Computed values

Compound & Space group & System & Functional & Remark & Result & measured \\
\hline
Ta$_{2}$MoSe$_{4}$Te$_{2}$ & P3m1, trigonal & +1.5% biaxial strain in the (0001) plane & HSE & - & mean density of states in a window of roughly ±0.2 eV centred on E$_{F}$ 0.535 states/eV per atom & - \\
In4NSb3 & P3m1 & - & r²SCAN & doubtful: the cell is unstable against strain in DFT & elastic tensor component C$_{11}$ 23.05 GPa; elastic tensor component C$_{12}$ 80.69 GPa; elastic tensor component C$_{13}$ 33.31 GPa; elastic tensor component C$_{33}$ 99.01 GPa; elastic tensor component C$_{44}$ 16.98 GPa & - \\
monoclinic tungsten diphosphide & - & +2.25% shear strain between [010] and [100] & TM & - & mean density of states in a window of roughly ±0.2 eV centred on E$_{F}$ 0.293 states/eV per atom & - \\
Hg$_{2}$Zn$_{2}$S$_{3}$Te & Cm, monoclinic & - & vdW-DF-C09 & - & volume per atom 25 A^3/atom & - \\
Ti$_{2}$TaVN$_{2}$ & P4mm, tetragonal & -0.5% biaxial strain in the (100) plane & PBEsol+DMFT & - & largest persistent d-electron local moment in the paramagnet 0.222 μ_B; maximum equal-time d-shell moment 1.827 μ_B; effective mass enhancement 1.211 & - \\
sulfur & C2/c, monoclinic & +1.5% biaxial strain in the (100) plane & HSE06+D3 & - & d$_{max}$ from S to its first coordination shell 2.054 Å; ε$_{⊥}$ (normal to the (100) plane) -2.274 % & - \\
MnFe$_{2}$Pt$_{2}$Ni$_{5}$ & P4/mmm, tetragonal & - & BEEF-vdW & - & calculated VBM–CBM gap 0.0 eV & - \\
Ti$_{3}$Ni & Pm$\bar{3}$n, cubic & - & OFR2 & - & mean density of states in a window of roughly ±0.2 eV centred on E$_{F}$ 1.317 states/eV per atom & - \\
CaRhPdGe$_{2}$ & I$\bar{4}$m2, tetragonal & - & HSE & - & volume per atom 18 A^3/atom & - \\
InAl$_{5}$Sb$_{6}$ & Pm, monoclinic & -0.5% biaxial strain in the (001) plane & GGA-PBEsol & - & hole conductivity effective mass (directional harmonic mean) 0.163 m₀; energy difference ΔE with respect to the unstrained lattice 0.498 meV/atom; direction-averaged in-plane stress σ$_{ip}$ (positive for tension) -0.544 GPa & - \\
KNiGaF6 & P312 & spins parallel & HSEsol & - & maximum atom-resolved spin moment 1.780 μ_B & - \\
Li$_{2}$CuAsS$_{4}$ & Pc, monoclinic & - & PET-MAD-S 1.6 (machine-learned potential) & - & Hill shear modulus 19.34 GPa; Young's modulus (Voigt–Reuss–Hill average) 50.42 GPa; Poisson's ratio (Voigt–Reuss–Hill average) 0.304; polycrystalline P-wave velocity 4.817 km/s; polycrystalline shear wave velocity 2.558 km/s; Debye temperature from elastic constants 315.1 K & - \\
BaSrCl$_{4}$ & P4/mmm, tetragonal & +0.8% biaxial strain in the (110) plane & LDA & - & hole conductivity effective mass (directional harmonic mean) 0.943 m₀; energy difference ΔE with respect to the unstrained lattice 0.909 meV/atom; direction-averaged in-plane stress σ$_{ip}$ (positive for tension) 0.645 GPa & - \\
Ag$_{4}$SbBi & F$\bar{4}$3m, cubic & - & TM & - & E$_{f}$ 0.1 eV atom⁻¹ & - \\
InPb$_{2}$ & I4/mmm, tetragonal & - & GGA-PBEsol & doubtful & mean Fermi speed 11.45 10⁵ m/s & - \\
MgSr & Pm$\bar{3}$m, cubic & - & LDA & - & elastic tensor component C$_{44}$ 22.65 GPa; polycrystalline P-wave velocity 3.897 km/s; polycrystalline shear wave velocity 2.261 km/s; Debye temperature from elastic constants 231.7 K & - \\
Zr$_{2}$N$_{2}$Te & P$\bar{3}$m1, trigonal & - & LDA & - & mean density of states in a window of roughly ±0.2 eV centred on E$_{F}$ 0.136 states/eV per atom & - \\
MgNiSn$_{2}$O$_{6}$ & R3, rhombohedral & - & optB86b-vdW & - & maximum atom-resolved spin moment 1.562 μ_B & - \\
Ti5In3 & Cmmm & - & r²SCAN & - & ρ 6.522 g cm⁻³; mean nearest-neighbour distance 2.912 Å; length of lattice vector a 8.417 Å; b lattice parameter 8.518 Å; c-axis length 4.146 Å; average of the 12 shortest interatomic distances from the In site 2.986 Å & - \\
Ti3W & Immm & - & r²SCAN & - & E$_{f}$ 0.0 eV atom⁻¹ & - \\
Rb$_{2}$CaMgSb$_{2}$ & I4mm, tetragonal & - & HSE & - & calculated VBM–CBM gap 1.8 eV & - \\
Eu$_{3}$TiPt$_{4}$ & P4/mmm, tetragonal & - & GGA-PBEsol & - & frequency of the lowest Γ-point optical mode (negative values denote imaginary frequencies) 34.95 1/cm & - \\
TaNb$_{2}$N$_{3}$ & R32, rhombohedral & - & HSE & - & E$_{f}$ -1.3 eV atom⁻¹ & - \\
Sr$_{3}$Cd$_{2}$P$_{4}$ & C2/m, monoclinic & - & GGA-PBEsol & - & average of the 4 shortest interatomic distances from the Cd site 2.645 Å & - \\
CoCu & C2 & - & EAM (force field) & - & frequency of the lowest Γ-point optical mode (negative values denote imaginary frequencies) 120.9 1/cm & - \\
Ca$_{2}$ScAg$_{4}$Ge$_{3}$ & P$\bar{4}$m2, tetragonal & on the lattice of Ca2ScPd4Ge3 & SCAN & - & calculated VBM–CBM gap 0.0 eV & - \\
Zr$_{2}$Ta$_{2}$C$_{3}$ & C2/m, monoclinic & - & r2SCAN+rVV10 & - & volume per atom 13 A^3/atom & - \\
CoIr & P3m1, trigonal & - & GGA-PBEsol & - & mean density of states in a window of roughly ±0.2 eV centred on E$_{F}$ 1.078 states/eV per atom; mean Fermi speed 3.464 10⁵ m/s; spin polarization near the Fermi level -21.68 %; maximum atom-resolved spin moment 1.585 μ_B; MCA energy (positive for easy-axis anisotropy) -0.089 meV/atom; uniaxial magnetocrystalline anisotropy constant K$_{u}$ (positive for easy axis) -1.141 MJ/m³ & - \\
NpSbS & P4/nmm & - & PET-OMat-S (machine-learned potential) & - & frequency of the lowest Γ-point optical mode (negative values denote imaginary frequencies) 61.16 1/cm & - \\
BaCuCrF$_{6}$ & C2, monoclinic & - & PBEsol+DMFT & - & calculated VBM–CBM gap 3.8 eV & - \\
Sr$_{2}$Ti$_{2}$SnO$_{8}$ & C2/m, monoclinic & - & HSE & - & E$_{f}$ -2.9 eV atom⁻¹ & - \\
m-zirconia & - & +3% shear strain between [010] and [100] & HSE & - & calculated VBM–CBM gap 5.3 eV & unstrained ZrO2 (P21/c): band gap 5.5 eV \\